BiTe (Fm-3m, cubic) was studied in LAK (remark: without LO-TO splitting), where its highest zone-center phonon frequency equals 76 cm-1. As measured, BiTe (P-3m1) has a highest zone-centre phonon of 128 cm⁻¹ (film, Raman at room temperature).